Simulation summary

DFT-PBEsol gives rhombohedral CuTlF$_4$ (space group R$\bar{3}$m) a cell volume per atom of 12.9 Å³ per atom.
DFT-PBEsol gives monoclinic MgScGaSnN$_4$ (space group Pm) (+1.2% biaxial strain in the (100) plane) a lattice parameter a of 5.293 Å, a b-axis lattice constant of 3.410 Å, a c of 5.974 Å, a crystal density of 4.832 g/cm³, a ⟨d$_{NN}$⟩ of 2.020 Å and a distance from nitrogen to the closest atom in its first coordination shell of 1.939 Å.
SCAN predicts that BeGeP2 (space group I-42d) (+3% uniaxial strain along [001]) has a strain energy of 6.719 meV/atom and a uniaxial stress (+ tensile, − compressive) of 4.230 GPa.
rev-vdW-DF2 gives trigonal AlBNAs (space group P3m1) a cell volume per atom of 14.0 Å³ per atom.
mBJ predicts that monoclinic nickel(II) tungstate (-2.4% uniaxial strain along [001]) has a maximum local spin moment of 1.796 μ_B. In the lab, unstrained NiWO4 (P2/c) shows an ordered moment of 2.25 μB (single crystal, for Ni, single-crystal neutron diffraction).
MACE-MPA-0 (machine-learned potential) gives hcp magnesium metal (space group P6$_3$/mmc) (at 8 GPa) (remark: without LO-TO splitting) an ω$_{max}$(Γ) of 290 1/cm. Experiment gives Mg (hcp, P63/mmc) at ambient pressure a highest zone-centre phonon of 7.23 THz (290 K, Γ3+ mode, from force-constant fit to measured phonon data).
MACE-MPA-0 (machine-learned potential) predicts that rhombohedral EuZnS$_2$ (space group R$\bar{3}$m) has a formation energy from the elements of -1.25 eV per atom.
PBE+D3 gives tetragonal Cs$_2$BaPbCl$_6$ (space group P4/mmm) (at 6 GPa) a direction-averaged hole mass m$_h$ (harmonic mean) of 0.241 m_e.
PET-MAD-S 1.6+D3(BJ) (machine-learned potential) gives rhombohedral In$_7$P$_3$Sb$_4$ (space group R3m) (remark: without LO-TO splitting) an ω$_{max}$(Γ) of 320 1/cm.
DFT (LDA) gives monoclinic ordered Hf$_{0.5}$Ti$_{0.5}$NbN$_2$ (space group P2/m) (+1.5% biaxial strain in the (001) plane, other dimensions held) a near-Fermi-level density of states (DOS, window half-width ≈ 0.2 eV) of 0.410 states/eV per atom.
DFT-PBEsol predicts that trigonal In$_2$BP$_2$As (space group P3m1) (remark: without LO-TO splitting) has an ω$_{max}$(Γ) of 697 1/cm.
revPBE gives rhombohedral LiY$_3$Pd$_2$Cd$_2$ (space group R$\bar{3}$m) a cell volume per atom of 24.5 Å³ per atom.
EAM (force field) gives Fe2Co3Ag3 (space group P4mm) an elastic modulus C$_{44}$ of 80.76 GPa.
PBE0 gives pre-perovskite lead titanium oxide (space group I4/m) (-0.75% biaxial strain in the (110) plane) a calculated lowest direct bandgap of 4.442 eV.
DFT-r2SCAN gives orthorhombic lanthanum orthoborate (at 6 GPa) (remark: without LO-TO splitting) an ω$_{max}$(Γ) of 1402 1/cm.
DFT (LDA) predicts that InVP2I2 (space group P-6m2, #187) has a near-Fermi-level density of states (DOS, window half-width ≈ 0.2 eV) of 0.470 states/eV per atom.
RPBE predicts that L12 TiRh$_3$ has a calculated VBM–CBM gap of 0.00 eV. In the lab, it shows a band gap of 0 eV (a metal, no gap).
PET-OMat-S (machine-learned potential) predicts that orthorhombic HfTaGa$_4$ (space group Pmmm) has a cell volume per atom of 17.3 Å³ per atom.
DFT-PBE gives Sn3SiGe4 (space group Amm2) (+0.8% uniaxial strain along [001]) a largest Sn–ligand distance in the first coordination shell of 2.795 Å and an average lateral strain of -0.238 %.
DFT-PBE gives trigonal PbSi$_2$CGe$_2$ (space group P3m1) a near-Fermi-level density of states (DOS, window half-width ≈ 0.2 eV) of 0.283 states/eV per atom.
DFT-PBE predicts that hexagonal TaWB$_4$ (space group P$\bar{6}$m2) (on the lattice of ZrWB4) has a ⟨d$_{NN}$⟩ of 1.979 Å and a Ta-site bond length averaged over the 10 nearest neighbours of 2.483 Å.
PBE0@PBE predicts that Mg2In2O5 (space group P63/mmc) (+2% biaxial strain in the (11-20) plane) has a calculated VBM–CBM gap of 3.53 eV.
DFT-r2SCAN predicts that rhombohedral ordered ZnSn$_{0.5}$Si$_{0.5}$O$_3$ (space group R3) has a crystal density of 6.121 g/cm³, a ⟨d$_{NN}$⟩ of 1.869 Å, a lattice parameter a of 5.061 Å, a c of 13.71 Å and a Zn-site bond length averaged over the 6 nearest neighbours of 2.159 Å.
DFT-PBE gives rhombohedral PbSiGe$_2$ (space group R3m) (+1.6% uniaxial strain along [0001]) a near-Fermi-level density of states (DOS, window half-width ≈ 0.2 eV) of 0.163 states/eV per atom, a mean carrier speed at the Fermi energy of 6.364 10⁵ m/s, a strain energy of 1.857 meV/atom and a uniaxial stress (+ tensile, − compressive) of 1.322 GPa.
DFT (LDA) gives tetragonal K$_3$NbO$_8$ (space group I$\bar{4}$2m) a calculated VBM–CBM gap of 2.71 eV.
MACE-MPA-0 (machine-learned potential) predicts that tetragonal Ba$_2$AlSbO$_6$ (space group P4/mmm) has a cell volume per atom of 13.4 Å³ per atom.
PET-OMAD-S (machine-learned potential) predicts that hexagonal RbSr$_2$AsI$_2$ (space group P$\bar{6}$m2) has a lowest ω$_{opt}$(Γ) (< 0 if imaginary) of 45.70 1/cm.
DFT-PBE predicts that trigonal NiCo$_5$Pd$_2$ (space group P3m1) (+1.5% biaxial strain in the (0001) plane) has a near-Fermi-level density of states (DOS, window half-width ≈ 0.2 eV) of 0.951 states/eV per atom, a spin polarization near E$_F$ of -61.13 % and a maximum local spin moment of 1.768 μ_B.
DFT-PBEsol gives stishovite-type beryllium difluoride an energy relative to the P3121 phase of 239.5 meV/atom.
DFT-r2SCAN gives rhombohedral ordered Ga$_{1.5}$Al$_{0.5}$O$_3$ (space group R3) (-0.8% biaxial strain in the (0001) plane) a cell volume per atom of 9.2 Å³ per atom.
WC gives CuAu-ordered Al$_{0.5}$Ga$_{0.5}$N a calculated VBM–CBM gap of 2.70 eV.
GW (G0W0@PBE) predicts that rocksalt calcium sulphide (space group Fm$\bar{3}$m) has a calculated VBM–CBM gap of 4.11 eV. Experiment gives it a band gap of 4.43 eV (NaCl type, single crystal, 2 K, indirect, X conduction band to Γ valence band).